Q: What does r²SCAN+rVV10, without spin-orbit coupling, averaged at 300 K, over all directions give for Ca3MoO6 in R-3, no. 148?
A: The mean hole effective mass mh* is 5.15 m0.

Task: estimate the r²SCAN+rVV10 result for ScSiS3 in R-3, no. 148.
Answer: mean atomic volume 21 Å^3/atom

Task: estimate the r2SCAN result for a (310)-oriented CuAl2-type Cr2B surface (no spin).
Answer: surface energy γ 4.0 J/m²

Q: What does r2SCAN give for GaAsSe in P3m1?
A: The mean atomic volume is 26 Å^3/atom.

Q: What does r²SCAN+rVV10 give for Nb3Se8Br4 in C2/m?
A: The elongation of the equilibrium crystal shape is 1.72, the flatness of the crystal's equilibrium form is 1.71, the percentage area of the main crystallographic form in the equilibrium habit is 36 %, the Wulff-shape surface energy Σγ_hkl A_hkl/ΣA_hkl is 0.17 J/m², the E_f of a 5 nm nanoparticle is -0.740 eV per atom and the sphericity Ψ of the equilibrium particle shape is 0.81.

Task: estimate the r2SCAN result for BaW24Al6B24 in P-42m, no. 111.
Answer: modulus of elasticity in shear 135 GPa and elastic modulus 327 GPa

Task: estimate the r2SCAN result for Co2OsGe4Te2 in P21/c.
Answer: mean atomic volume 18 Å^3/atom

Q: What does r²SCANh give for Mg5ScNb5SiO21 in P1, no. 1?
A: The computed band-gap energy is 5.0 eV.

Experimentally, V3Si (Pm-3n) has a Young's modulus of 213 GPa (ultrasonic).
Q: What does r2SCAN give for cubic V3Si?
A: The modulus of elasticity in shear is 87 GPa and the elastic modulus is 228 GPa.

Task: estimate the HSE06 result for GaAlO3 in P21/c, no. 14.
Answer: magnetic moment 0.0 μB per atom

Experimentally, BeSe (adamantine, F-43m) has a band gap of 4.3 eV (300 K).
Q: What does r²SCANh give for BeSe in Pmna?
A: The computed band-gap energy is 1.8 eV.

Task: estimate the r²SCAN+rVV10 result for the (021) surface of Lu3Pd in Pnma.
Answer: electron work function 3.5 eV